Simulation summary

## Mg₂Zn₃CdS₂Se₄ (space group P1)
DFT-PBEsol results
average electron effective mass: 0.15 m_e

## K₃MoO₃F₃ (space group R3)
DFT-r2SCAN results
static dielectric constant ε0: 7

## LaLuScCu₃ (space group I4/mmm)
DFT-HSE06 results
formation energy per atom: -0.2 eV atom⁻¹

## CeFeGe₃ (space group I4mm), ε_[001] = -1%, uniaxial
DFT (LDA) results
remark: doubtful: the average over energy may be far from the value at the Fermi level itself, and can even change the other way
density of states within about 0.2 eV of the Fermi energy: 1.206 states/eV per atom

## TaNbCo₃Cu (space group R3m)
PET-OMat-S (machine-learned potential) results
lowest optical phonon frequency at Γ (imaginary shown as negative): 21.99 cm⁻¹

## FrBe₂BO₃F₂ (space group R32), (0001)-plane biaxial strain: +1%
DFT-r2SCAN results
strain energy: 1.903 meV per atom
avg. in-plane stress (+ = tension): 2.159 GPa

## Na2CdI4 (space group I-42m)
DFT-HSE06 results
computed bandgap: 4.2 eV

## modified-fluorite ruthenium dioxide
DFT-PBEsol results
formation energy per atom: -1.1 eV atom⁻¹
lab value: RuO2 (P42/mnm): formation enthalpy = -1.05 eV/atom (298 K)

## wurtzite InP (space group P63mc), -2.4% uniaxial strain along [11-20], other dimensions held
DFT-HSE06 results
computed bandgap: 1.5 eV
lab value: InP (P63mc): band gap = 1.42 eV (nanostructure, 300 K, photoluminescence)

## ZrO2 (space group P42/nmc)
DFT-PBEsol results
computed bandgap: 4.0 eV
lab value: band gap = 5.8 eV (tetragonal)

## LaLuTa₂O₈ (space group C2)
DFT (LDA) results
remark: doubtful: it includes the strain energy of another functional's geometry
formation energy per atom: -3.6 eV atom⁻¹

## Sc3HfSn2N2 (space group P3m1)
MACE-MPA-0 (machine-learned potential) results
lowest optical phonon frequency at Γ (imaginary shown as negative): 60.28 cm⁻¹